Simulation summary

ScAlO3 in R3c, +3% biaxial strain in the (0001) plane; rigid-ion Morse (force field) (remark: without LO-TO splitting); ω_max(Γ): 792 cm-1
zinc blende indium monoantimonide in F-43m; PET-OMat-S (machine-learned potential) (remark: without LO-TO splitting); ω_max(Γ): 161 cm-1; vs experimental value: highest zone-centre phonon = 179.5 cm⁻¹ (300 K, THz-TDS and far-FTIR reflectivity)
PbSi2N4 in Pm; MACE-MPA-0 (machine-learned potential) (remark: without LO-TO splitting); ω_max(Γ): 849 cm-1
cubic perovskite BaMoO3, at 2 GPa; PET-MAD-S 1.6 (machine-learned potential) (remark: without LO-TO splitting); ω_max(Γ): 533 cm-1
ordered In0.2Ga0.4Al0.4N in Cm; PET-MAD-S 1.6+D3(BJ) (machine-learned potential) (remark: without LO-TO splitting); ω_max(Γ): 745 cm-1
C4 Ti3 V1 in Pm-3m; PBEsol (remark: without LO-TO splitting); ω_max(Γ): 622 cm-1
cobaltous chloride, 2D slab, +1.5% uniaxial strain along a shortest lattice vector, other dimensions held; PW91 (remark: without LO-TO splitting); ω_max(Γ): 248 cm-1
indium(II) telluride in C2/m; PET-OMat-S+D3(BJ) (machine-learned potential) (remark: without LO-TO splitting); ω_max(Γ): 180 cm-1
ordered RbAgSi0.5Ge0.5O3 in C2; PBEsol (remark: without LO-TO splitting); ω_max(Γ): 993 cm-1
NaLaHf2O6 in P4/mmm; MACE-MPA-0+D3(BJ) (machine-learned potential) (remark: without LO-TO splitting); ω_max(Γ): 808 cm-1
L10 CuNi in P4/mmm, +2% uniaxial strain along [100]; MEAM (force field) (remark: without LO-TO splitting); ω_max(Γ): 275 cm-1
ordered InSe0.5S0.5, 2D slab, +1.2% biaxial strain in its plane; PBEsol (remark: without LO-TO splitting); ω_max(Γ): 268 cm-1
anti-K2NiF4-type Ca4Bi2O; PBE (remark: without LO-TO splitting); ω_max(Γ): 296 cm-1
Ge2 Si1 in I-4m2, +1% biaxial strain in the (001) plane; MACE-MPA-0 (machine-learned potential) (remark: without LO-TO splitting); ω_max(Γ): 329 cm-1
H6 Si1 Zn1 in Imma; PET-OMat-S (machine-learned potential) (remark: without LO-TO splitting); ω_max(Γ): 1899 cm-1
tetragonal TlInTe2 in I4/mcm; LDA (remark: without LO-TO splitting); ω_max(Γ): 187 cm-1
tellurium-I, -4.5% uniaxial strain along [1-100]; r2SCAN+D4 (remark: without LO-TO splitting); ω_max(Γ): 140 cm-1; vs experimental value: unstrained Te (hexagonal (trigonal) tellurium, P3121): highest zone-centre phonon = 141.1 cm⁻¹ (Raman)
F4 Fe1 Mg1 in Cmmm, -0.75% uniaxial strain along [001]; PBEsol (remark: without LO-TO splitting); ω_max(Γ): 511 cm-1
Sb2Se2Te in R3m, -1% biaxial strain in the (0001) plane; PET-OMat-S+D3(BJ) (machine-learned potential) (remark: without LO-TO splitting); ω_max(Γ): 196 cm-1
Co2PdNi2 in R-3m; EAM (force field) (remark: without LO-TO splitting); ω_max(Γ): 299 cm-1
ordered PbZr0.5Ti0.5O3 in P4/mmm; SevenNet-l3i5 (machine-learned potential) (remark: without LO-TO splitting); ω_max(Γ): 764 cm-1
ordered Sc0.5In0.5N in R-3m, +2% biaxial strain in the (0001) plane, other dimensions held; PBE (remark: without LO-TO splitting); ω_max(Γ): 533 cm-1
Li2PdSe2 in Immm; PBEsol (remark: without LO-TO splitting); ω_max(Γ): 449 cm-1
HfGeO4 in Cmmm; LDA (remark: without LO-TO splitting); ω_max(Γ): 821 cm-1